Simulation summary

[PBE+U] Cs2Mn4Zn2O7 (space group P4_2/mnm): E_f = -1.8 eV per atom
[PET-MAD-S 1.6 (machine-learned potential)] rhombohedral indium(III) oxide, +3% shear strain between [1-100] and [0001]: E_strained − E_unstrained = 2.377 meV per atom, shear stress component = 1.988 GPa
[EAM (force field)] hexagonal close-packed platinum (remark: doubtful: it relaxed to a cell whose proportions differ from the given one's by over 8%): cell volume per atom = 15 Å³/atom [expt.: Pt (Fm-3m): volume = 15.09 Å³/atom (diffraction)]
[BLYP+U] cubic tungsten(VI) oxide: lowest zone-center optical phonon frequency (negative if imaginary) = -299.7 cm^-1
[DFT-r2SCAN] PTO (space group R3m): cell volume per atom = 12 Å³/atom [expt.: PbTiO3 (P4mm): volume = 12.63 Å³/atom (diffraction)]
[DFT-r2SCAN] Mg3Pb5S7Se (space group R3m): a = 4.012 Å, c lattice constant = 80.89 Å, volumetric mass density = 6.240 g/cm3, ⟨dNN⟩ = 2.833 Å, shortest Mg–neighbor distance in the first coordination shell = 2.674 Å, first-shell Mg bond distance (max.) = 2.767 Å
[DFT-PBE] Ru4GeSi3 (space group R3), +2.4% uniaxial strain along [0001], other dimensions held: theoretical band gap Eg = 0.2 eV
[MS2] WMoGeSi3 (space group Cm), +3% uniaxial strain along [100]: theoretical band gap Eg = 0.0 eV
[DFT-PBE] NbV3O8 (space group P2/m): net spin moment = 0.3 μB/atom
[HSE06@PBE] SbS2 (space group C2/c): theoretical minimum direct energy gap = 1.235 eV
[vdW-DF-C09] Zn5S4Se (space group R3m): cell volume per atom = 20 Å³/atom
[DFT-PBEsol] trinickel silicide (space group Pm-3m): a = 3.460 Å, volumetric mass density = 8.182 g/cm3, ⟨dNN⟩ = 2.447 Å [expt.: a = 3.5 Å (L1_2), density = 7.9 g/cm³ (cubic)]
[mBJ] In2GaAlO6 (space group Cm): theoretical minimum direct energy gap = 3.643 eV
[DFT-PBE] Hg4SeTe3 (space group P-4m2): VRH shear modulus G = 12.21 GPa, Hill Young's modulus EH = 32.87 GPa, second-order elastic constant C11 = 56.60 GPa, second-order elastic constant C12 = 20.14 GPa, second-order elastic constant C13 = 30.81 GPa, second-order elastic constant C33 = 43.91 GPa
[DFT-PBE] AlCo3 (space group P-6m2): E_f = -0.1 eV per atom
[DFT (LDA)] Ga2AlN3 (space group P3m1), P3m1 order with 17% unlike pairs (remark: doubtful: it includes the strain energy of another functional's geometry): E_f = -1.3 eV per atom
[TASK] NaMnAs (space group P4/nmm), +1.2% biaxial strain in the (110) plane (remark: doubtful): harmonic mean of the directional hole effective masses = 0.463 mₑ
[r2SCAN+D3(BJ)] bromine trifluoride (space group Cmc2_1), +1% biaxial strain in the (001) plane, other dimensions held: electron effective mass m* = 1.49 mₑ
[DFT-r2SCAN] PbSi7C8 (space group Pm): theoretical minimum direct energy gap = 1.306 eV
[DFT-PBEsol] As2Se (space group I4_1/amd): E_f = 0.0 eV per atom
[DFT-r2SCAN] palladium ditelluride (space group Pa-3): νH = 0.353, longitudinal sound velocity vl (polycrystalline) = 3.659 km s⁻¹, speed of sound (shear waves, polycrystal) = 1.744 km s⁻¹, ΘD (elastic) = 200.4 K [expt.: PdTe2 (trigonal CdI2 type, P-3m1): Debye temperature = 202 K (single crystal, calorimetric, thermal relaxation calorimetry)]
[DFT-PBEsol] Na4BaS2Cl2 (space group P4/mmm): electron effective mass m* = 0.36 mₑ
[DFT-HSE06] indium monoselenide, atomically thin sheet, +0.5% biaxial strain in its plane: theoretical minimum direct energy gap = 2.187 eV
[SevenNet-0 (machine-learned potential)] NaPF6 (space group R-3): lowest zone-center optical phonon frequency (negative if imaginary) = 61.00 cm^-1
[DFT-PBE] MoWN2 (space group P-3m1): cell volume per atom = 10 Å³/atom
[SevenNet-0 (machine-learned potential)] Sc5In2N7 (space group C2/m): VRH shear modulus G = 92.89 GPa, Hill Young's modulus EH = 238.2 GPa
[DFT-PBE] TiSiO4 (space group C2) (remark: doubtful): electron effective mass m* = 6.15 mₑ
[DFT-PBEsol] LaYGa2O6 (space group R32), at 10 GPa: theoretical band gap Eg = 4.0 eV
[DFT-PBEsol] WMo3S7Se (space group P3m1), +1% biaxial strain in the (0001) plane: theoretical minimum direct energy gap = 1.071 eV
[DFT-PBE] tantalum disulfide, atomically thin sheet, -1% biaxial strain in its plane: theoretical band gap Eg = 0.0 eV
[DFT-r2SCAN] La4CdOS6 (space group P63mc): lowest zone-center optical phonon frequency (negative if imaginary) = 38.69 cm^-1
[vdW-DF-C09] aluminum nitride (space group F-43m), at 3 GPa: relative enthalpy (H − H_wurtzite) = 19.81 meV per atom